Simulation summary

According to PBEsol, orthorhombic Mg$_2$PbSnSe$_4$ in Pmm2 has a minimum optical phonon frequency ω$_{min}$ at the Γ point (imaginary modes negative) of 25.68 1/cm. According to M05-2X, tetragonal GaBP$_2$ in P$\bar{4}$m2 has a calculated band-gap energy of 3.65 eV. At the PET-OMAD-S (machine-learned potential) level, monoclinic V$_9$Nb$_2$ in C2/m (remark: without LO-TO splitting) shows a top zone-centre optical mode of 241 1/cm. According to PBEsol, hexagonal Sc$_3$SnO$_2$ in P6$_3$/mmc has an electronic DOS in a window of about ±0.4 eV centered on the Fermi energy of 0.488 states/eV per atom, a shear modulus (VRH average) of 81.02 GPa, a Hill-averaged Young's modulus of 201.7 GPa, a C$_{11}$ of 235.5 GPa, a C$_{12}$ of 69.60 GPa and a C$_{13}$ of 88.49 GPa. According to HSE06, trigonal Ta$_2$TiSi$_2$C$_5$ in P3m1 (ordering with P3m1 symmetry, 30% of pairs unlike) (remark: doubtful: it includes the strain energy of another functional's geometry) has an E$_{rel}$ (reference: P3m1 ordering, 20% unlike pairs) of 18.32 meV/atom. At the LDA level, cubic WPt$_7$ in Fm$\bar{3}$m (remark: doubtful) shows an electronic DOS in a window of about ±0.2 eV centered on the Fermi energy of 1.346 states/eV per atom. According to SevenNet-l3i5 (machine-learned potential), Zn4NiAuGa2 in P4/mmm (remark: without LO-TO splitting) has a top zone-centre optical mode of 221 1/cm. At the PET-OMat-S (machine-learned potential) level, orthorhombic Ba$_2$CoNiN$_2$ in Pmmm shows a cell volume per atom of 19.0 Å3/atom. At the HSE06 level, SrO2 in I4/mmm (at 9 GPa) shows a cell volume per atom of 12.9 Å3/atom. Experimentally, SrO2 (I4/mmm) at ambient pressure has a volume of 13.76 Å³/atom (diffraction). According to HSE06+D3(BJ), orthorhombic C$_6$H$_2$Br$_2$N$_2$O in P2$_1$2$_1$2$_1$ (at 4 gigapascals) has a calculated band-gap energy of 2.49 eV. At the HLE17 level, TaMoSi in Pnma shows an electronic DOS in a window of about ±0.4 eV centered on the Fermi energy of 0.712 states/eV per atom. At the r2SCAN+D4 level, thiourea phase V (CH$_4$N$_2$S) (at 8 gigapascals) (remark: doubtful) shows a hole effective mass m$_h$* harmonically averaged over directions of 0.974 m₀. According to HSE06+D3, monoclinic C$_6$Cl$_2$N$_2$S$_4$ in P2$_1$/c (under biaxial strain of +1.2% in the (001) plane) has a cell length a of 4.032 Å, a b of 8.225 Å, a c-axis lattice parameter of 15.43 Å, a density of 1.950 g/cc, an average nearest-neighbor distance of 1.480 Å and a shortest Cl nearest-neighbour distance of 1.702 Å. Experiment gives C6Cl2N2S4 (P21/c) a = 3.85, b = 7.958, c = 15.528 Å (293 K, X-ray diffraction, on the paper's own axes). At the PBEsol level, A15 Nb3Ge in Pm-3n (-1% biaxial strain in the (111) plane) shows a cell volume per atom of 16.4 Å3/atom. In experiments on unstrained Nb3Ge (Pm-3n), the volume is 17.25 Å³/atom (diffraction). At the PBEsol level, trigonal NaLiCuF$_6$ in P$\bar{3}$1c shows a formation energy of -1.93 eV per atom. At the PET-OMat-S (machine-learned potential) level, Cu2CrSiSe4 in Pmn21 (+3.6% biaxial strain in the (100) plane) shows a cell volume per atom of 22.8 Å3/atom. At the HSE06 level, rhombohedral NiCdF$_6$ in R$\bar{3}$ shows a calculated E$_g$^dir of 3.855 eV and a hole effective mass m$_h$* harmonically averaged over directions of 3.268 m₀. According to PET-MAD-S 1.6 (machine-learned potential), orthorhombic Lu$_3$Se$_2$S in Immm has a bulk modulus B of 95 GPa. According to PBEsol, hexagonal YPdGa in P$\bar{6}$2m (under biaxial strain of -2.4% in the (0001) plane) has a cell volume per atom of 18.9 Å3/atom. According to PET-OMat-S (machine-learned potential), Ga2AlP3 in Cm (Cm order with 50% unlike pairs) has an E$_{rel}$ (reference: Cm ordering, 44% unlike pairs) of 0.221 meV/atom. According to rSCAN, PbSb2O6 in P-31m has a CBM effective mass of 0.40 m₀. According to HSE06, tetragonal RbKMgSnTe$_4$ in P422 has a density of 4.458 g/cc, an average nearest-neighbor distance of 3.009 Å, a cell length a of 8.868 Å and a c-axis lattice parameter of 7.370 Å. According to PBEsol+DMFT, orthorhombic Nb$_2$Mn$_3$Al in Cmmm has a maximum PM-phase persistent d-shell moment of 1.069 μB, a largest instantaneous d-shell moment m$_{inst}$ of 2.260 μB and a quasiparticle mass renormalisation of 2.155. At the optB88-vdW level, alpha-ruthenocene (C$_{10}$H$_{10}$Ru) (+3% shear deformation between [100] and [001]) shows a hole effective mass m$_h$* harmonically averaged over directions of 5.369 m₀.